First-principles data

DFT (PBEsol) gives AlN (aluminum nitride) (at 10 GPa) a cell volume per atom of 10.1 Å3/atom. Experiment gives AlN (P63mc) at ambient pressure a volume of 10.43 Å³/atom (diffraction).
DFT (PBE) gives orthorhombic Nb₅TaN₆ (Pmm2, No. 25) (uniaxial ε_[100] = +2%, ε_⊥ = 0) a strain energy E_s of 6.857 meV atom⁻¹ and a σ_uniaxial (tensile > 0) of 10.49 GPa.
EAM (force field) predicts that tetragonal NiCo₂Fe (P4/mmm, No. 123) (+1% isotropic strain within the (100) plane) has a cell volume per atom of 11.2 Å3/atom.
WC gives tetragonal Sn₂LaKO₆ (P4/mmm, No. 123) a computed E_g of 1.46 eV.
r2SCAN meta-GGA predicts that orthorhombic TaTiGeSi₃ (C222, No. 21) (-3% isotropic strain within the (010) plane) has a cell length a of 4.703 angstrom, a lattice constant b of 8.505 angstrom, a cell parameter along the c axis of 8.370 angstrom, a volumetric mass density of 7.651 g/cm^3, an average distance from each atom to its closest neighbor of 2.466 angstrom and a shortest Ti–X distance (X in the first shell) of 2.499 angstrom.
DFT (PBEsol) predicts that orthorhombic SnGeO₄ (Pnc2, No. 30) (-1.5% isotropic strain within the (001) plane) has a cell volume per atom of 10.4 Å3/atom.
SevenNet-l3i5 (machine-learned potential) predicts that monoclinic Ni₆Pt₂GeSi₃ (Pm, No. 6) (remark: doubtful: it relaxed to a cell whose proportions differ from the given one's by over 8%) has a lowest zone-centre optic mode frequency (negative when imaginary) of 56.72 cm-1.
DFT-LDA gives rocksalt silicon carbide (Fm3̄m, No. 225) a formation energy per atom of 0.46 eV per atom. In experiments on SiC (cubic, beta, F-43m), the formation enthalpy is -0.338 eV/atom (298.15 K).
GLLB-SC predicts that monoclinic Li₄SiGeO₆ (Cm, No. 8) (uniaxially strained by -1.2% along [001]) (remark: doubtful: the differences between the cells may be largely numerical noise or rounding) has an electron effective mass m* of 0.65 m0.
PBE+D3(BJ) gives hexagonal AlB₃P₄ (P6̄m2, No. 187) a formation energy per atom of 0.45 eV per atom.
MACE-MPA-0 (machine-learned potential) predicts that orthorhombic Co₅IrTa₂ (Amm2, No. 38) (-1.2% isotropic strain within the (010) plane) has a strain energy E_s of 4.643 meV atom⁻¹ and a half-trace of the in-plane stress tensor (compression negative) of -4.858 GPa.
vdW-DF-cx predicts that orthorhombic GaFe₂Sb (Pmn2₁, No. 31) (remark: doubtful: it includes the strain energy of another functional's geometry) has a formation energy per atom of 0.08 eV per atom.